Calculated properties

We ran PW91 on ZnSnO3 [C2/m] (+1.5% uniaxial strain along [001]) and found that its elastic strain energy is 0.874 meV/atom and its σ_uniaxial (tensile > 0) is 1.502 GPa.
We ran DFT-r2SCAN on Ba3ZrTi2O9 [Pmm2] (-2% uniaxial strain along [001]) and found that its elastic strain energy is 3.183 meV/atom and its σ_uniaxial (tensile > 0) is -3.582 GPa.
We ran HSE06@PBE on Li2LuCl5 [I4/m] (-2.25% uniaxial strain along [110]) and found that its calculated minimum direct band gap is 6.404 eV.
We ran DFT-PBEsol on LiZn2O3 [C2/c] (on the lattice of LiMn2O3) and found that its calculated band gap E_g is 0.0 eV.
We ran DFT-PBEsol on Nb4VN5 [I4/mmm] (+1% biaxial strain in the (100) plane) and found that its net magnetization is 0.1 μB per atom.
We ran DFT-PBEsol on NiAl2 [P-3m1] (+0.5% biaxial strain in the (0001) plane) (remark: doubtful) and found that its average Fermi velocity is 5.801 10⁵ m/s.
When AlTiGeN [P-6m2] (-3% biaxial strain in the (0001) plane) is calculated with rev-vdW-DF2 (remark: doubtful: the k-mesh, or the interpolation on it, may be too coarse), the density of electronic states g(E) within roughly 0.2 eV on either side of the Fermi level is 0.326 states/eV per atom.
We ran DFT-PBEsol on LaCo2Ge2 [I4/mmm] and found that its cell length a is 4.010 Å, its c is 10.29 Å, its ρ_calc is 8.072 g cm⁻³ and its average nearest-neighbor distance ⟨d_NN⟩ is 2.494 Å. Experimentally, it has a = 4.11, c = 10.26 Å (powder X-ray diffraction).
When VSeO5 [Pnma] is calculated with DFT-r2SCAN (remark: doubtful: it includes the strain energy of another functional's geometry), the formation energy from the elements is -1.4 eV per atom.
We ran DFT-PBE on alpha-Si3N4 (-1.5% uniaxial strain along [11-20]) and found that its calculated minimum direct band gap is 4.804 eV. Experiment gives unstrained Si3N4 (P31c) an optical gap of 5.6 eV (powder, diffuse reflectance edge).
When CoAgAl2 [P4/mmm] (+1% uniaxial strain along [001]) is calculated with MACE-MPA-0 (machine-learned potential), the elastic strain energy is 0.248 meV/atom and the σ_uniaxial (tensile > 0) is 0.568 GPa.
We ran MS2 on Pb2NbTiO6 [P4/mmm] (remark: doubtful: the k-mesh, or the interpolation on it, may be too coarse) and found that its density of electronic states g(E) within roughly 0.2 eV on either side of the Fermi level is 0.250 states/eV per atom.
We ran PBE+D3(BJ) on cubic SbNa3 and found that its hole effective mass m_h* harmonically averaged over directions is 0.180 m0.
When Li2H6SeSO10 [P1] (+0.8% biaxial strain in the (010) plane) is calculated with DFT-PBEsol, the cell length a is 5.404 Å, the b is 5.454 Å, the c is 7.675 Å, the ρ_calc is 2.421 g cm⁻³, the average nearest-neighbor distance ⟨d_NN⟩ is 1.327 Å and the shortest Se–neighbor distance in the first coordination shell is 1.633 Å.
When CoGa2O4 [Fd-3m] is calculated with DFT-PBE, the formation energy from the elements is -1.5 eV per atom.
When zinc blende CuCl (+1.5% biaxial strain in the (110) plane) is calculated with PBE+D3(BJ), the elastic strain energy is 1.128 meV/atom and the mean in-plane normal stress in the tension-positive convention is 0.719 GPa.
When Ba4ZrO6 [R-3c] is calculated with SevenNet-l3i5 (machine-learned potential), the formation energy from the elements is -2.8 eV per atom.
We ran GLLB-SC on CaAl2HfO6 [Imm2] (+2.4% uniaxial strain along [100]) and found that its conduction-band effective mass is 1.23 m0.
We ran DFT-PBE on BaPbTi2O6 [P4/mmm] (remark: doubtful: it includes the strain energy of another functional's geometry) and found that its formation energy from the elements is -2.7 eV per atom.
When ordered Ba0.5Sr0.5TiO3 [Pm] (+0.75% uniaxial strain along [010]) is calculated with DFT-PBEsol (remark: doubtful: the cells may differ in a second way, such as a distortion that only some of them made, so their differences needn't come from the stated change), the conduction-band effective mass is 0.58 m0.
When CrPbO4 [Cmmm] (+1% biaxial strain in the (001) plane) is calculated with SevenNet-l3i5 (machine-learned potential), the elastic strain energy is 1.060 meV/atom and the mean in-plane normal stress in the tension-positive convention is 1.381 GPa.
We ran DFT-PBEsol on FeCo3PdNi3 [P-4m2] and found that its net magnetization is 1.2 μB per atom.
When Nb2TiVO8 [Cmm2] is calculated with HSEsol, the net magnetization is 0.2 μB per atom.
When Si5C3 [P-43m] is calculated with PET-OMAD-S (machine-learned potential), the average volume per atom is 13 Å^3/atom.